Calculated properties

We ran PBEsol on D022 VPt3 (space group I4/mmm) (+1.2% biaxial strain in the (001) plane) and found that its average volume per atom is 14.5 Å³ per atom. Experimentally, unstrained VPt3 (I4/mmm) has a volume of 14.58 Å³/atom (diffraction).
We ran PBEsol on orthorhombic BiCa4Te2Br (space group Cccm, orthorhombic) and found that its ΔE relative to the I4/mmm configuration is 17.15 meV/atom.
We ran r²SCAN+SOC on Sc2Nb2Fe2SiGe3 (space group Cm) (+0.75% biaxial strain in the (100) plane) and found that its density of states within about 0.2 eV of the Fermi energy is 0.652 states/eV per atom.
When monoclinic ordered Bi2Se0.25S1.25Te1.5 (space group Pm, monoclinic) is calculated with HSE06+D3(BJ) (remark: doubtful: differences from other cells or methods may come from unequal k-meshes, smearings or other settings), the computed minimum direct band gap is 0.716 eV.
We ran PBEsol on orthorhombic SnCu2Te3 (space group Cmc21, orthorhombic) ((001) biaxial strain, ε = +1%) and found that its computed electronic band gap is 0.00 eV.
When monoclinic Ta2VScO8 (space group P2, monoclinic) ((001)-plane biaxial strain: +3%, cell clamped out of plane) is calculated with r²SCAN, the computed electronic band gap is 0.81 eV.
When SiC2N4 (space group Pn-3m) (+2% biaxial strain in the (001) plane) is calculated with WC (remark: doubtful), the CBM effective mass is 0.78 mₑ.
When tetragonal CuCd5 (space group P4/mmm, tetragonal) is calculated with PBEsol, the density ρ is 9.046 g/cm^3, the mean nearest-neighbour distance is 2.905 Å, the lattice constant a is 3.073 Å, the c lattice constant is 12.16 Å and the average Cd-site bond length (12 nearest neighbors) is 3.041 Å.